Computed values

Zn2IBr3 (Pmm2) by DFT-HSE06 => computed electronic band gap 3.0 eV
Co2FeAl (P4/mmm) by DFT-r2SCAN => Co magnetic moment 1.33 μB, Fe magnetic moment 3.00 μB, Al magnetic moment -0.08 μB [measured: CoFe0.5Al0.5 (Pm-3m): ordered moment = 1.28 μB (film, 10 nm, for Co, 300 K, XMCD sum rules), ordered moment = 2.68 μB (film, 10 nm, for Fe, 300 K, XMCD sum rules)]
InNi15Mn4 (P4/mmm) by DFT-r2SCAN => average volume per atom 11 Å3/atom
NbCu3O4 (I-42m) by DFT-r2SCAN => ρ × λ (worst axis) 880 ×10⁻¹⁶ Ω m²
C12H30I4N2 (C2/m) by r²SCAN+rVV10 => number of electrons in occupied 2p states per C atom 3.1, occupied C 2p band centre relative to the VBM -5.48 eV, number of electrons in occupied 1s states per H atom 0.7, occupied H 1s band centre relative to the VBM -5.66 eV, number of electrons in occupied 2p states per N atom 2.4, occupied N 2p band centre relative to the VBM -6.67 eV
LaNiNpO6 (P-31c), 237Np Mössbauer spectrum by DFT-r2SCAN => isomer shift at Np nuclei (NpAl2 standard) -82 mm/s
Be2ZnF6 (C2/c) by DFT-r2SCAN => electron effective mass 0.70 m0
V8Ge2C3N3 (P-3m1) by DFT-r2SCAN => Drude plasma energy ħΩ_p 1.80 eV, rms Fermi velocity ⟨v_F²⟩^(1/2) 1.65 ×10⁵ m/s, product of resistivity and mean free path 27.4 ×10⁻¹⁶ Ω m², minimum plasma energy ħω_p 1.45 eV, largest principal plasma frequency 1.96 eV, product of resistivity and electron mean free path along the most favourable axis 23.4 ×10⁻¹⁶ Ω m²
TiAsTe (Immm) by DFT-r2SCAN => mean Ti Bader volume 10.5 Å3, mean As Bader volume 22.5 Å3, mean Te Bader volume 27.9 Å3
MgCu5Cl12 (C2/m) by r²SCAN+U+rVV10 => number of electrons in occupied 3d states per Cu atom 9.3, occupied Cu 3d band centre relative to the VBM -3.30 eV, number of electrons in occupied 3p states per Cl atom 5.5, occupied Cl 3p band centre relative to the VBM -2.11 eV
LiBaMnH6 (P-6m2) by DFT-r2SCAN => magnetic moment 0.3 μ_B/atom
ZrNbSe4 (P2/m) by r²SCAN+rVV10 => ρ × λ (worst axis) 168 ×10⁻¹⁶ Ω m²
GaScY (P-62m) by DFT-r2SCAN => closest Sc–Ga contact distance 2.85 Å, closest Y–Ga contact distance 3.13 Å
Y2RaF8 (C2/m) by DFT-r2SCAN => electron effective mass 0.92 m0
UZn2KCl8 (R-3) by r²SCAN+U => energy above the convex hull 59 meV atom⁻¹, theoretical density 3.41 g/cm³
ordered BaAu2In0.5Al1.5 (P-4m2) by DFT-r2SCAN => number of electrons in occupied 5p states per In atom 2.4, band center ε_5p − EF of occupied In states -2.81 eV, number of electrons in occupied 3p states per Al atom 2.4, band center ε_3p − EF of occupied Al states -2.86 eV
V2O5 (Fdd2) by DFT-r2SCAN => computed electronic band gap 3.2 eV [measured: V2O5 (orthorhombic alpha-V2O5, Pmmn): optical gap = 2.47 eV (powder, UV-Vis absorption)]
ordered Sr0.5Ca0.5Sn3 (P4/mmm) by DFT-r2SCAN => average volume per atom 28 Å3/atom
Sn2AgSe3S (R-3m) by r²SCAN+rVV10 => mean Ag Bader volume 23.0 Å3, mean Sn Bader volume 18.0 Å3, mean Se Bader volume 30.6 Å3, mean S Bader volume 26.2 Å3
Ag3V2Sb4 (P63/mmc) by DFT-r2SCAN => mean V Bader volume 11.9 Å3, mean Ag Bader volume 18.8 Å3, mean Sb Bader volume 27.8 Å3
Cr2MnZnF8 (C2/m) by r²SCAN+U => μ_0M_s 0.23 T
Pd3RhSb2 (C2/m) by DFT-r2SCAN => closest Pd–Sb contact distance 2.65 Å, closest Rh–Sb contact distance 2.68 Å
La2GeBi (Cmcm) by r²SCAN+rVV10 => intensity reflection coefficient at 450 nm 42 %, intensity reflection coefficient at 550 nm 41 %, intensity reflection coefficient at 633 nm 42 %, intensity reflection coefficient at 650 nm 43 %
DyIrIn (P-62m) by DFT-r2SCAN => bare intraband plasma frequency ħω_p 3.27 eV, minimum unscreened plasma energy over polarizations 2.66 eV, lowest plasmon frequency 13.93 eV, LSPR quality factor −ε′/ε″ (λ = 633 nm) 0.11, solar absorptance αs (opaque) 42 %, daylight transmittance of a 10 nm film 30 %